First-principles data

| crystal | symmetry | case | method | remark | result | experimental value |
|---|---|---|---|---|---|---|
| S | C2/c | +4.5% shear strain between [010] and [001] | LDA | - | calculated E$_g$ (direct) 1.046 eV | - |
| γ-TeO2 | P212121 | +6.75% shear strain between [010] and [100] | optB88-vdW | - | calculated E$_g$ (direct) 3.282 eV | unstrained TeO2 (alpha-TeO2 (paratellurite), P41212): smallest direct gap 3.79 eV (powder, diffuse reflectance spectroscopy) |
| ordered PbMg$_3$Se$_2$Te$_{1.5}$S$_{0.5}$ | Fmm2 | - | GLLB-SC | - | calculated E$_g$ (direct) 2.680 eV | - |
| Hg$_2$Cd$_5$S$_7$ (mercury cadmium sulfide) | I$\bar{4}$m2 | - | HSE06 | - | calculated E$_g$ (direct) 1.405 eV; harmonic average of the effective mass of holes over crystal directions 0.408 mₑ; polycrystalline shear modulus in the Voigt-Reuss-Hill approximation 18.61 GPa; VRH Young's modulus 50.55 GPa; second-order elastic constant C$_{11}$ 90.45 GPa; second-order elastic constant C$_{12}$ 35.22 GPa | - |
| ordered KAuSe$_{0.5}$S$_{2.5}$ | C2 | - | HSE06 | - | calculated E$_g$ (direct) 2.882 eV | - |
| ordered Sr$_{0.5}$Ca$_{0.5}$SnO$_3$ | P4/mmm | - | PBE0@PBE | - | calculated E$_g$ (direct) 4.901 eV | - |
| Al$_3$ScP$_4$S$_{12}$Se$_4$ | P1 | - | HSE06 | - | calculated E$_g$ (direct) 2.819 eV; harmonic average of the effective mass of holes over crystal directions 1.774 mₑ; median optical excitation energy 7.011 eV | - |
| Rb2InGaAs2O | Cm | at 1 GPa | WC | - | calculated E$_g$ (direct) 0.943 eV | - |
| RbHg$_2$GaTe$_4$ (rubidium mercury gallium telluride) | I222 | - | rSCAN | - | calculated E$_g$ (direct) 1.449 eV | - |
| C10H7N3 | P-1 | - | HSE06+D3 | - | calculated E$_g$ (direct) 3.184 eV | - |
| Hg$_3$PbSSe$_3$ | P3m1 | -4.5% biaxial strain in the (0001) plane, other dimensions held | vdW-DF | - | calculated E$_g$ (direct) 0.199 eV | - |
| PbZnO$_2$ (lead zinc oxide) | P4mm | on the lattice of SnZnO2 | HSE06 | - | calculated E$_g$ (direct) 2.470 eV | - |
| Ti$_2$ZnBr$_4$ (titanium zinc bromide) | C2/m | - | HSE06 | - | calculated E$_g$ (direct) 0.748 eV | - |
| Y2TaN3O | Immm | at 5 GPa | N12-SX | - | calculated E$_g$ (direct) 1.290 eV | - |
| C$_{10}$Br$_8$N$_2$ | P2$_1$/c | at 3 GPa | HSE06+D3(BJ) | - | calculated E$_g$ (direct) 3.281 eV | - |
| zinc-blende AlN | - | - | DD-RSH-CAM | - | calculated E$_g$ (direct) 6.305 eV | AlN (F-43m): smallest direct gap 5.93 eV (film, spectroscopic ellipsometry) |
| RaSr$_2$Pb$_6$As$_6$ (radium strontium lead arsenide) | P$\bar{3}$1m | - | r2SCAN0 | - | calculated E$_g$ (direct) 1.369 eV | - |
| ordered In$_{0.4}$Ga$_{0.6}$P$_{0.8}$As$_{0.2}$ | Cm | at 6 GPa | GLLB-SC | - | calculated E$_g$ (direct) 2.153 eV | - |
| In$_2$MgSiN$_4$ | I$\bar{4}$2m | +1.6% biaxial strain in the (001) plane | HSE06 | - | calculated E$_g$ (direct) 2.659 eV; harmonic average of the effective mass of holes over crystal directions 0.851 mₑ; strain energy 3.386 meV/atom; half-trace of the in-plane stress tensor (compression negative) 2.760 GPa | - |
| Ca$_2$AlBiO$_6$ (calcium aluminum bismuth oxide) | R3 | - | SCAN+rVV10 | doubtful | calculated E$_g$ (direct) 2.234 eV | - |
| PbVO3 | P21/m | spins alternating (010) planes | HSE06 | - | calculated E$_g$ (direct) 3.084 eV; maximum spin magnetic moment on a single atom 1.000 μB | - |
| Sr$_3$GeO | Pnma | -0.75% biaxial strain in the (001) plane | r²SCAN | - | calculated E$_g$ (direct) 0.616 eV | - |
| ordered In$_{0.5}$Sc$_{0.5}$BN$_2$ | I$\bar{4}$2m | on the lattice of InGaB2N4 | DD-r2SCANH | - | calculated E$_g$ (direct) 3.674 eV | - |
| ordered In$_{0.125}$Ga$_{0.375}$Al$_{0.5}$N | P3m1 | +2.25% uniaxial strain along [0001] | DD-RSH-CAM | - | calculated E$_g$ (direct) 2.801 eV | - |